Q: What does r²SCAN give for In2NP (P-4m2)?
A: The c44 is 48.93 GPa, the ν_H is 0.317, the H_V (empirical estimate) is 5.928 GPa, the isotropic aggregate V_P is 5.096 km/s, the transverse sound velocity v_t of the polycrystalline aggregate is 2.641 km/s and the Debye temperature from elastic constants is 322.9 K.

Q: What does r2SCAN+rVV10 give for CuPt-ordered Ga0.5Al0.5As?
A: The computed E_g (direct) is 1.100 eV.

Task: estimate the PET-MAD-S 1.6 (machine-learned potential) result for TaSi3C2Ge2 (P3m1).
Answer: Hill shear modulus 53.76 GPa, Young's modulus E in the Hill approximation 140.6 GPa, c11 179.9 GPa, c12 68.12 GPa, c13 90.12 GPa and c33 268.7 GPa

Task: estimate the PBE result for Cd2SSe (P3m1) (+2.4% biaxial strain in the (10-10) plane, other dimensions held).
Answer: nearest-neighbor distance averaged over all atoms 2.643 angstrom, shortest center-to-vertex distance in the Cd coordination polyhedron 2.618 angstrom and longest center-to-vertex distance in the Cd coordination polyhedron 2.742 angstrom

Task: estimate the HSE06@PBE result for a sheet of WMoSe3Te (+0.75% uniaxial strain in its plane, at right angles to a shortest lattice vector) (remark: doubtful).
Answer: electron affinity (EA) 3.63 eV

Q: What does PET-OMat-S (machine-learned potential) give for PdNi3Ge4 (Pm)?
A: The bulk modulus B_0 is 129 GPa.

Task: estimate the PBEsol result for Ga5AlN6 (P3m1) (-0.5% uniaxial strain along [11-20]).
Answer: hole conductivity effective mass (directional harmonic mean) 0.522 mₑ, E_strained − E_unstrained 0.266 meV/atom and σ (uniaxial, tension positive) -1.443 GPa

Experimentally, CdSe (P63mc) has a bulk modulus of 53 GPa (wurtzite).
Q: What does SevenNet-l3i5+D3(BJ) (machine-learned potential) give for wurtzite CdSe (P63mc)?
A: The bulk modulus B_0 is 49 GPa.